HSE06+BSE gives GeF4 in C2/c, no. 15 (+3% biaxial strain in the (010) plane) a binding energy of the lowest zero-momentum exciton of 3.934 eV, a photon energy of the first optically allowed exciton resonance of 5.172 eV and a n(589 nm) with excitonic effects of 1.426.
Measurements on unstrained ZnSe (wurtzite, P63mc) find a band gap of 2.79 eV (0 K). r2SCANh gives wurtzite ZnSe (+3% uniaxial strain along [11-20]) a calculated Eg of 2.34 eV.
DFT-PBEsol predicts that Hf2TiMoN2 in Amm2, no. 38 (remark: without LO-TO splitting) has a highest optical phonon frequency at Γ of 625 1/cm.
DFT-PBEsol predicts that MgPt2Ni in P4/mmm, no. 123 (spins alternating (001) planes) (remark: doubtful) has a largest local spin magnetic moment μ_spin of 0.494 μ_B.
MACE-MPA-0 (machine-learned potential) predicts that Mn3Fe2Co in Cm, no. 8 (remark: without LO-TO splitting) has a highest optical phonon frequency at Γ of 231 1/cm.
SCAN gives NaPbCoH6 in F-43m an E_f of -0.06 eV/atom.
r2SCAN+D3(BJ) gives CuS2C2O6F6 in P-1, no. 2 (-1.5% uniaxial strain along [010]) a net magnetic moment μ of 0.06 Bohr magnetons per atom.
DFT-PBEsol gives Cu5Al6 in Immm, no. 71 a cell volume per atom of 13.6 Å3/atom.
rSCAN predicts that LaYZn2Ga2 in P-3m1, no. 164 (remark: doubtful: it includes the strain energy of another functional's geometry) has an E_f of -0.65 eV/atom.
DFT-HSE06 predicts that RbLiH2Br2Cl2 in C2, no. 5 (-2.4% uniaxial strain along [010]) has a distance from Li to its farthest first-shell neighbor of 2.523 Å.
HSE06+D3(BJ) gives ZrNbSnS6 in Cm, no. 8 a calculated Eg of 0.00 eV.
EAM (force field) gives ZrPt5Ag2 in I4/mmm, no. 139 a bulk modulus of 158 GPa.
SevenNet-0 (machine-learned potential) gives Fe7Cr6 in R-3m, no. 166 (+2% biaxial strain in the (0001) plane) a strain energy per atom of 8.867 meV/atom and a direction-averaged in-plane stress σip (positive for tension) of 5.979 GPa.
SCAN+rVV10 predicts that rhombohedral KNbO3 in R3m, no. 160 (-3% biaxial strain in the (11-20) plane) has a calculated min. direct gap of 3.343 eV.
In experiments on Rb2SiH6 (Fm-3m), a = 8.157 Å (powder X-ray diffraction). DFT-HSE06 gives Rb2SiH6 in Fm-3m, no. 225 a density of 2.518 g/cm³, an average nearest-neighbor distance of 1.896 Å, an a-axis lattice constant of 8.148 Å and an average Rb-site bond length (12 nearest neighbors) of 2.913 Å.
PET-MAD-S 1.6 (machine-learned potential) predicts that ScInAl2N4 in P4/mmm, no. 123 has a cell volume per atom of 10.3 Å3/atom.